Calculated properties

Formula; Symmetry; System; Theory; Remark; Volume [Å³ per atom]; expt.
Fe₂AlGe; I4/mmm; -; GGA-PBEsol; -; 11.4; -
CdSn₄S₂Te₃; I4/mmm; -; GGA-PBEsol; -; 27.5; -
K₃TeF; Pm3̄m; -; PET-OMat-S (machine-learned potential); -; 30.3; -
InAl₅PSb₅; P3m1; -; r²SCAN-L; -; 28.6; -
BaSrCuAsO; Pm; ordering with Pm symmetry, 64% of pairs unlike; HSE06; -; 23.1; -
CdMg₂ZnS₄; P3m1; ordering with P3m1 symmetry, 20% of pairs unlike; SevenNet-l3i5 (machine-learned potential); -; 23.1; -
CsHgInF₆; P312; -; GGA-PBEsol; -; 21.2; -
BaPbCl; R-3m; -; rev-vdW-DF2; -; 34.9; -
NpSn₃; P4/mmm; -; GGA-PBEsol; -; 23.8; NpSn3 (Pm-3m): volume 24.77 Å³/atom (diffraction)
Ti4AuC2As; P-6m2; -; r²SCAN; -; 13.6; -
RhPd3; Pmmn; -; HSEsol; doubtful; 14.3; -
MgZrIrRh; P4̄2m; -; GGA-PBEsol; -; 16.0; -